Calculated properties

[DFT-HSE06] IrYSi3 in I4mm, tetragonal (remark: without LO-TO splitting): highest-frequency Γ mode without LO–TO splitting = 434 1/cm
[SevenNet-0 (machine-learned potential)] Ca2InGaAs2 in P4mm, at 3 GPa (remark: without LO-TO splitting): highest-frequency Γ mode without LO–TO splitting = 218 1/cm
[DFT-r2SCAN] Cs2Ag2SeTe in P4mm, on the lattice of Cs2Na2SeTe (remark: without LO-TO splitting): highest-frequency Γ mode without LO–TO splitting = 97 1/cm
[vdW-DF2] NiLa3O in Pm-3m (remark: without LO-TO splitting): highest-frequency Γ mode without LO–TO splitting = 350 1/cm
[SevenNet-0+D3(BJ) (machine-learned potential)] O1-NiO2 in P-3m1, -0.8% uniaxial strain along [1-100] (remark: without LO-TO splitting): highest-frequency Γ mode without LO–TO splitting = 531 1/cm
[PET-MAD-S 1.6+D3(BJ) (machine-learned potential)] CdZn3Se2Te2 in Cm, +3.6% biaxial strain in the (001) plane (remark: without LO-TO splitting): highest-frequency Γ mode without LO–TO splitting = 200 1/cm
[DFT-r2SCAN] ZnLa in Pm-3m, cubic, in the LuZn lattice (remark: without LO-TO splitting): highest-frequency Γ mode without LO–TO splitting = 175 1/cm
[DFT-PBEsol] Ru3TiTa in Cmcm, orthorhombic (remark: without LO-TO splitting): highest-frequency Γ mode without LO–TO splitting = 294 1/cm
[DFT-r2SCAN] Al4Ga3P6Sb in R3m, rhombohedral (remark: without LO-TO splitting): highest-frequency Γ mode without LO–TO splitting = 468 1/cm
[DFT-PBEsol] hexagonal-diamond Ge in P63/mmc, started as lonsdaleite (remark: without LO-TO splitting): highest-frequency Γ mode without LO–TO splitting = 285 1/cm [experiment: highest zone-centre phonon 299 cm⁻¹ (4-layer polytype, powder, Raman)]
[DFT-r2SCAN] SrAgO2 in C2/m, +2.4% uniaxial strain along [001], other dimensions held (remark: without LO-TO splitting): highest-frequency Γ mode without LO–TO splitting = 504 1/cm
[PBEsol+SOC] IrHf in P4/mmm, tetragonal (remark: without LO-TO splitting): highest-frequency Γ mode without LO–TO splitting = 140 1/cm